Cr2Cu5Ni (space group I4/mmm)
functional: HSE
net spin moment: 1.17 Bohr magnetons per atom

double perovskite LiLa2TaO6, under +1.2% shear between [100] and [010]
functional: HSE
calculated band gap Eg: 5.64 eV

Pb7S6Te (space group R-3m)
functional: r²SCAN
remark: doubtful
mh* (harmonic average over directions): 0.161 m_e

fcc argon (space group Fm-3m)
functional: DSH
calculated Eg^dir: 14.73 eV
measured: band gap = 14.2 eV (exciton series limit in absorption and reflection)